| crystal | space group | system | functional | remark | result | lab value |
|---|---|---|---|---|---|---|
| BaLaNO | No. 160 | (10$\bar{1}$0) in-plane biaxial strain of +0.5% | PBEsol | - | ⟨σ$_{∥}$⟩ (tension positive) 0.232 GPa | - |
| 2H-WSe$_{2}$ | - | - | HISS | - | calculated minimum direct band gap 2.124 eV | smallest direct gap 1.62 eV (300 K, piezoreflectance) |
| Ta2Nb3HfC6 | P3m1 | - | v2-sregTM | - | D(E) averaged from about 0.4 eV below to about 0.4 eV above E$_{F}$ 0.321 states/eV per atom | - |
| HfZr$_{4}$Cu intermetallic | No. 123 | - | PBEsol | without LO-TO splitting | maximum zone-center phonon frequency (no LO-TO splitting) 187 cm⁻¹ | - |